ZnNiPtTi [F222] by DFT (LDA) -> volume 13.0 A^3/atom
zirconium trisulphide [P2$_{1}$/m] by SevenNet-0+D3(BJ) (machine-learned potential) -> volume 20.0 A^3/atom
Si2CGe [Fmm2] by DFT (PBEsol) -> volume 16.3 A^3/atom
Ni$_{2}$CuTa$_{4}$ [Cmmm] by hybrid DFT (HSE06) -> volume 14.8 A^3/atom
dicobalt silicide [Fm-3m] by optB86b-vdW -> volume 12.0 A^3/atom [expt.: Co2Si (Pnma): volume = 10.89 Å³/atom (diffraction)]
Ga$_{3}$In$_{2}$P$_{3}$Te$_{2}$Se [Pmm2] by DFT (LDA) -> volume 24.8 A^3/atom
LaPd4Zn [Cmmm] by hybrid DFT (HSE06) -> volume 18.2 A^3/atom
InRhZr$_{4}$ [P4/mmm] by r2SCAN+D3(BJ) -> volume 20.8 A^3/atom
Bi$_{2}$YLa [R-3m], under biaxial strain of +0.5% in the (10-10) plane by DFT (PBEsol) -> volume 32.9 A^3/atom
Mo$_{2}$V$_{3}$ [R-3m], 6 GPa by PET-OMat-S (machine-learned potential) -> volume 13.9 A^3/atom
Be$_{8}$Se$_{7}$O [P3m1] by PET-OMAD-S (machine-learned potential) -> volume 15.4 A^3/atom
3R-WSe2 [R3m], -0.5% biaxial strain in the (0001) plane by HSE06+D3(BJ) -> volume 18.8 A^3/atom [expt.: unstrained WSe2 (P63/mmc): volume = 20.15 Å³/atom (diffraction)]
niobium gallium carbide MAX phase [P6$_{3}$/mmc], under biaxial strain of +0.8% in the (10-10) plane by CHGNet 0.3.0 (machine-learned potential) -> volume 14.8 A^3/atom
Zr$_{2}$Lu$_{2}$O$_{7}$ [C2/m] by PET-MAD-S 1.6 (machine-learned potential) -> volume 15.7 A^3/atom
GaAlPAs [R3m], -3% uniaxial strain along [0001] by DFT (LDA) -> volume 20.7 A^3/atom
MgBiSbF12 [P1], -1.5% biaxial strain in the (001) plane by HSE06+D3(BJ) -> volume 13.5 A^3/atom
CuAl2-type NiTa$_{2}$, under biaxial strain of +2% in the (100) plane by rev-vdW-DF2 -> volume 15.7 A^3/atom [expt.: unstrained NiTa2 (I4/mcm): volume = 15.55 Å³/atom (diffraction)]
InAlPSb [P2221] by DFT (LDA) -> volume 26.2 A^3/atom
ordered Sr$_{0.8}$Ca$_{0.2}$O [I4/m] by DFT (PBEsol) -> volume 16.2 A^3/atom
Al$_{2}$HfSi [I-4m2] by DFT (PBEsol) -> volume 15.9 A^3/atom
BiInSb$_{2}$O$_{6}$ [Pc] by DFT (r2SCAN) -> volume 18.1 A^3/atom
LaNaTe$_{2}$ [P-3m1] by AM05 -> volume 34.8 A^3/atom
Al$_{3}$IrLa [I4mm] by DFT (r2SCAN) -> volume 20.2 A^3/atom
PbCdLa$_{2}$O$_{4}$Br$_{2}$ [Amm2] by DFT (r2SCAN) -> volume 22.1 A^3/atom